Rb2KVF7 (P4/mbm) / r2SCAN / net magnetic moment: 0.09 μB/atom
MgCd4S5 (I-4) / r2SCAN / formation energy: -0.97 eV/atom
LuTaO4 (lutetium tantalate) (Pmn2_1) / PBEsol (remark: doubtful) / formation energy: -3.13 eV/atom
ZnSeO4 (P2/c) / CHGNet 0.3.0 (machine-learned potential) (remark: without LO-TO splitting) / highest zone-center phonon frequency: 737 cm-1
2H-SiC (P63mc), +1% uniaxial strain along [0001] / PBE (remark: without LO-TO splitting) / highest zone-center phonon frequency: 800 cm-1; vs observed: unstrained SiC (3-layer polytype, F-43m): highest zone-centre phonon = 795 cm⁻¹ (Raman)
CoNiGeSi (Pmc2_1), uniaxially strained by -3% along [001] / PBEsol / longest distance from Ge to its first shell of neighbours: 2.702 Å / mean transverse strain: 1.461 %
InSbSe3, atomically thin sheet, keeping the BiSbSe3 lattice / rev-vdW-DF2 (remark: doubtful) / ionization energy: 5.69 eV
Fe6GaSn (P4/mmm), external pressure of 10 GPa / r2SCAN / density of states within about 0.2 eV of the Fermi level: 0.408 states/eV per atom / spin polarisation near the Fermi level: -3.26 % / largest spin moment on one atom: 2.534 μB